Y2Ir6Al [C2/m] by DFT-LDA => density of states N(E) averaged over approximately E_F ± 0.2 eV 0.745 states/eV per atom
Au3Mo4O12 [Im-3], +1% biaxial strain in the (001) plane by SOGGA => density of states N(E) averaged over approximately E_F ± 0.4 eV 0.302 states/eV per atom
Pd2Nb [Immm], at 12 GPa by r2SCAN meta-GGA => computed band-gap energy 0.0 eV
Sc4CSeS2 [Cccm] by HSE06 hybrid DFT (remark: doubtful: it includes the strain energy of another functional's geometry) => E − E(I4/mmm ordering) 11.13 meV atom⁻¹
tetragonal CHN by PBEsol+D3(BJ) => electron band mass 1.26 mₑ
BiIn [P63/mmc] by r2SCAN meta-GGA => atomic volume 31 Å³ per atom; vs measured: BiIn (P4/nmm): volume 29.88 Å³/atom (diffraction)
C4H10N2O4 [P212121], -0.5% biaxial strain in the (001) plane by r2SCAN+D3(BJ) => harmonic mean of the directional hole effective masses 4.019 mₑ
Co4Sc5Sb [P4/mmm], spins ferromagnetic by r2SCAN meta-GGA => total magnetic moment per atom 0.2 μB per atom
ordered Ge1.5Si0.5C [Cm], at 2.5 GPa by r2SCAN meta-GGA => lattice parameter a 11.36 Å, b-axis lattice constant 3.414 Å, unit-cell edge length c 4.955 Å, density 5.159 g/cm³, average nearest-neighbor distance ⟨d_NN⟩ 1.854 Å, smallest first-neighbour distance of silicon 1.906 Å
TaCoGe [P-43m] by HLE17 => density of states N(E) averaged over approximately E_F ± 0.4 eV 0.777 states/eV per atom
VHf [Pm-3m], spins parallel by PBEsol+SOC => total magnetic moment per atom 0.9 μB per atom
La2OsRhSi4 [Amm2], +2% uniaxial strain along [100] by r2SCAN meta-GGA => density of states N(E) averaged over approximately E_F ± 0.2 eV 0.418 states/eV per atom, energy difference ΔE with respect to the unstrained lattice 4.312 meV atom⁻¹, uniaxial stress (tension positive) 3.264 GPa